compound	space group	case	theory	remark	result	expt.
Y2PF3	Cmmm, #65	silicon on the phosphorus site, 1 out of 4	SCAN	-	net spin magnetic moment per cell 1 μB; maximum site-projected spin moment 0.223 μB	-
zinc-blende CdTe	F-43m	-	DFT (PBEsol)	-	unit cell dimension a 6.488 Å	a = 6.477 Å
(100)-oriented Cu2Sb-type manganese aluminum germanide surface	-	5.8-Å-thick slab	DFT (PBEsol)	-	surface energy σ 1.69 J m-2	-
monoclinic hafnia	P2_1/c, #14	-	DFT (PBE)	doubtful: it includes the strain energy of another functional's geometry	heat of formation -3.56 eV per atom	formation enthalpy -1144.7 kJ/mol, or -3.9547 eV/atom (monoclinic, 298 K)
ordered Ga0.75Al0.25N	P3m1, #156	carbon on the nitrogen site (site 3 of 4), 1 out of 16	SevenNet-0 (machine-learned potential)	-	ΔE_sub 2.94 eV	-
ordered Ge0.1Si0.9	Cm, #8	neutral silicon vacancy defect (site 9 of 9), silicon-rich, 30 atoms/cell	r2SCAN meta-GGA	-	formation energy 3.93 eV	-
NbPt2	Immm, #71	-	DFT (PBEsol)	-	average DOS within approximately ±0.2 eV of the Fermi level 0.529 states/eV per atom; mean Fermi speed 6.286 10⁵ m/s	-
Mo3ReS8	-	ultrathin sheet	r2SCAN meta-GGA	-	average DOS within approximately ±0.4 eV of the Fermi level 0.278 states/eV per atom	-
ordered Sn0.25Ge0.125Si0.625	R3m, #160	aluminum on the silicon site (next to 4 Si), 1 out of 20	LAK	doubtful: it includes the strain energy of another functional's geometry	ΔE_sub 0.34 eV	-
BiSbSe2Te	-	ultrathin sheet	SCAN	doubtful: it includes the strain energy of another functional's geometry	heat of formation -0.18 eV per atom	-
In2Ga2P3As	R3m	neutral In-on-Ga antisite (next to 1 As and 3 P), 32-atom cell, from the pure elements	r2SCAN meta-GGA	-	formation energy 0.11 eV	-
yttrium nickel borocarbide	I4/mmm, #139	-	DFT (PBEsol)	-	average DOS within approximately ±0.2 eV of the Fermi level 0.479 states/eV per atom	-
(010)-oriented ordered Sc0.75Al0.25N surface	C2/m, #12	7.8-Å-thick slab	PET-OMAD-S (machine-learned potential)	-	surface energy σ 2.83 J m-2	-
IGZO	R3m, #160	-	DFT (PBE)	-	unit cell dimension a 3.356 Å; c 26.11 Å; ρ_calc 6.140 g/cm^3; mean nearest-neighbour distance 2.009 Å; shortest interatomic distance 1.938 Å	InGaZnO4 (R-3m): density 6.1 g/cm³ (single crystal, epitaxial film, X-ray reflectivity)
CoAuSi2	Pmn2_1, #31	copper on the gold site, dopant: Cu, 25%	DFT (PBEsol)	doubtful: the average over energy may be far from the value at the Fermi level itself, and can even change the other way	average DOS within approximately ±0.4 eV of the Fermi level 0.321 states/eV per atom	-
(110)-oriented B2 CoFe surface	-	9.9-Å-thick slab	DFT (PBEsol)	-	surface energy σ 2.67 J m-2	-
(11-20)-oriented ordered Sc0.5Al0.5N surface	P3m1, #156	8.3-Å-thick slab	DFT (PBEsol)	-	electron affinity χ 2.18 eV	-
SrSnP	P4/nmm	(100) surface, 6.5 Å film	r2SCAN meta-GGA	-	average DOS within approximately ±0.2 eV of the Fermi level 0.245 states/eV per atom	-
(010)-oriented TaNbCN surface	Cm, #8	6.0-Å-thick slab	DFT (PBE)	-	average DOS within approximately ±0.2 eV of the Fermi level 0.663 states/eV per atom	-
spinel cadmium indate	-	-	PBE+D3(BJ)	-	calculated band-gap energy 0.91 eV	-
(10-10)-oriented BaMg2 surface	P6_3/mmc, #194	16.8-Å-thick slab	r2SCAN meta-GGA	-	WF 2.40 eV	-
cubic BaSnO3	Pm-3m	Rb substituting for Ba, 1 in 7	DFT (PBEsol)	-	unit cell dimension a 4.137 Å; mean distance between the dopant and its 12 nearest neighbours 2.997 Å; change in average atomic volume 0.176 %	-
WTiO4	Pmma, #51	-	PET-MAD-S 1.6 (machine-learned potential)	-	lowest zone-center optical phonon frequency (negative if imaginary) -56.39 cm^-1	-
anti-rutile dititanium nitride	-	neutral titanium vacancy defect, 24-atom simulation cell	DFT (PBEsol)	-	average DOS within approximately ±0.4 eV of the Fermi level 0.610 states/eV per atom	-